According to hybrid DFT (HSE06), Ca2TlInBr5Cl (P1) has a computed minimum direct band gap of 4.339 eV. According to TM, Rh₄SrMg (F4̄3m) has a computed electronic band gap of 0.00 eV. At the DFT (PBEsol) level, AlGaBP₃ (C222₁) shows a bulk modulus B of 105 GPa. At the DFT (PBEsol) level, PtTeO₄ (I4̄) shows a lowest zone-center optical phonon frequency (negative if imaginary) of 134.3 1/cm. According to DFT (r2SCAN), AgK₃Rb₂O₂Te (Pmm2) has a maximum distance from K to its first-shell neighbors of 2.776 Å. At the PET-MAD-S 1.6 (machine-learned potential) level, Nb6WAl (Pm-3) shows a Voigt–Reuss–Hill shear modulus of 42.15 GPa, a polycrystalline Young's modulus (Hill) of 115.4 GPa, a stiffness matrix element C11 of 191.9 GPa, a stiffness matrix element C12 of 123.9 GPa, a stiffness matrix element C44 of 48.68 GPa and a Poisson's ratio from the Hill-averaged bulk and shear moduli of 0.369. At the hybrid DFT (HSE06) level, Al₂FeMn (P4/mmm) (remark: doubtful: it relaxed to a cell whose proportions differ from the given one's by over 8%) shows a stiffness matrix element C44 of 71.62 GPa and a maximum local spin moment of 4.159 Bohr magnetons. According to PET-OMat-S (machine-learned potential), Al₃Co₄Si (Im3̄m) has a bulk modulus B of 187 GPa. According to HSE06+BSE, Sr₂LiNa₃O₄ (Cm) has a refractive index at 589 nm including excitonic effects of 1.952. At the sX-LDA level, SnBr₂ (C2/m) shows a computed electronic band gap of 2.20 eV. As measured, SnBr2 (Pnma) has a band gap of 3.5 eV (single crystal, 300 K, optical absorption). According to SevenNet-l3i5+D3(BJ) (machine-learned potential), TiLiNO (Pmmn) has a lowest zone-center optical phonon frequency (negative if imaginary) of 116.1 1/cm. According to DFT (PBEsol), Zn₂OS (Cm) has a lowest zone-center optical phonon frequency (negative if imaginary) of 71.46 1/cm.